Computed values

crystal & method & electron effective mass [m₀] & experimental value \\
\hline
alpha-gallium oxide & MS2 & 0.22 & Ga2O3 (alpha (corundum, rhombohedral), R-3c): electron mass 0.297 m_e (film, in the basal plane, infrared ellipsometry) \\